First-principles data

1. SnHf4O9 in C2: MACE-MPA-0 (machine-learned potential) (remark: without LO-TO splitting) maximum zone-center phonon frequency (no LO-TO splitting) 787 cm-1
2. tetragonal ZnAlBO₄ in No. 82: r²SCAN (remark: without LO-TO splitting) maximum zone-center phonon frequency (no LO-TO splitting) 936 cm-1
3. h-boron nitride, +1.5% shear strain between [1-100] and [0001]: GFN1-xTB (tight binding) (remark: doubtful: the differences between the cells may be largely numerical noise or rounding; without LO-TO splitting) maximum zone-center phonon frequency (no LO-TO splitting) 1255 cm-1 [observed: unstrained BN (hexagonal, AA' stacking, P63/mmc): highest zone-centre phonon 1366 cm⁻¹ (Raman spectroscopy)]
4. tetragonal Pb₂GeS₂Se in No. 139: PBEsol (remark: without LO-TO splitting) maximum zone-center phonon frequency (no LO-TO splitting) 164 cm-1
5. trigonal indium(I) selenide in No. 164, -1% biaxial strain in the (11-20) plane: PBEsol (remark: without LO-TO splitting) maximum zone-center phonon frequency (no LO-TO splitting) 135 cm-1
6. CaCdAsCl in R-3m, on the lattice of CaZnAsCl: r2SCAN+D3(BJ) (remark: without LO-TO splitting) maximum zone-center phonon frequency (no LO-TO splitting) 283 cm-1
7. magnesium aluminate spinel in No. 227, +1.2% uniaxial strain along [111]: r²SCAN (remark: without LO-TO splitting) maximum zone-center phonon frequency (no LO-TO splitting) 763 cm-1 [observed: unstrained MgAl2O4 (cubic spinel, Fd-3m): highest zone-centre phonon 768 cm⁻¹ (single crystal, confocal Raman)]
8. tetragonal Fe₂CrCSn in No. 123, -1.5% uniaxial strain along [001]: PBEsol (remark: without LO-TO splitting) maximum zone-center phonon frequency (no LO-TO splitting) 703 cm-1
9. trigonal Mo₂ZrCN₂ in No. 156, on the lattice of Hf2ZrCN2: PET-MAD-S 1.6 (machine-learned potential) (remark: without LO-TO splitting) maximum zone-center phonon frequency (no LO-TO splitting) 520 cm-1
10. monoclinic Cu₂SiSe₃ in No. 9: r²SCAN (remark: without LO-TO splitting) maximum zone-center phonon frequency (no LO-TO splitting) 430 cm-1
11. orthorhombic Fr₂K₆Te₃Se in No. 42: PET-MAD-S 1.6 (machine-learned potential) (remark: without LO-TO splitting) maximum zone-center phonon frequency (no LO-TO splitting) 136 cm-1
12. tetragonal MgCdGe₂As₄ in No. 82, -1% uniaxial strain along [100]: HSE06 (remark: without LO-TO splitting) maximum zone-center phonon frequency (no LO-TO splitting) 297 cm-1